First-principles data

Compound; Symmetry; Case; Functional; Remark; Result; expt.
CaAg2Se2 (calcium silver selenide); P-3m1; -; r2SCAN; -; electron effective mass m* 0.14 mₑ; -
Ag-In-Sn compound Ag6InSn; P-6m2; -; r2SCAN; -; intrinsic resistivity at 300 K 9 μΩ·cm; -
La-Co-Rh-Ni compound La2Co2RhNi; C2/m; -; MACE-MPA-0 (machine-learned potential); -; E_f -0.3 eV per atom; -
CsHF; C2/m; -; HSE06; -; computed lowest direct band-gap energy E_dir 7.398 eV; -
CN; Pnnm; -0.5% [010] uniaxial strain; HSE06+BSE; -; 589 nm refractive index with excitonic contributions included 2.276; CN (Pbca): refractive index 1.462 (film, at 670 nm, 100 K, two-laser interferometry)
Ti-Au-Zn compound TiAuZn4; P6/mmm; at the lattice parameters of ZrAuZn4; r2SCAN; -; intrinsic resistivity at 300 K 32 μΩ·cm; -
LaAu2Si2; I4/mmm; -; MACE-MPA-0 (machine-learned potential); without LO-TO splitting; top zone-centre optical mode 414 cm^-1; -
Cd5SeTe4; R3m; -; HSE06; -; computed lowest direct band-gap energy E_dir 1.230 eV; Cd5SeTe4 (alloy, F-43m): band gap 1.43 eV (photoluminescence)
Ag2ZnSiSe4; Pmn2_1; -; r2SCAN; -; computed band gap 1.0 eV; -
LiS8; C2/m; -; HSEsol; -; density of states N(E) averaged over approximately E_F ± 0.4 eV 0.231 states/eV per atom; -
wurtzite carborundum; -; +1.2% [1-100] uniaxial strain; rSCAN; -; "energy difference ΔE with respect to the unstrained lattice 2.298 meV atom⁻¹; uniaxial stress σ (positive in tension) 6.079 GPa"; -
SnGe3O8; R-3; -; PET-OMat-S (machine-learned potential); doubtful: the cell and its end members may not have kept one structure; mixing energy relative to SnO2 and GeO2 in the Pa-3 structure -10.03 meV atom⁻¹; -